Computed values

Formula, Symmetry, Functional, Result, experiment
cubic ZnSe, -, OFR2, lattice parameter a 5.630 angstrom, a = 5.67 Å (298 K)
orthorhombic Cs2MgSn3Se8 (cesium magnesium tin selenide), P212121, r2SCANh, lattice parameter a 7.997 angstrom; lattice constant b 13.191 angstrom; c lattice constant 18.634 angstrom, "a = 7.905, b = 12.766, c = 18.474 Å (293 K, diffraction, on the paper's own axes)"
cubic Laves phase HoIr2, -, vdW-DF2, lattice parameter a 7.753 angstrom, a = 7.503 Å (diffraction)
thenardite (Na2SO4), Fddd, r2SCAN+D3, lattice parameter a 5.818 angstrom; lattice constant b 9.634 angstrom; c lattice constant 12.203 angstrom, "a = 5.868, b = 9.829, c = 12.302 Å (diffraction, on the paper's own axes)"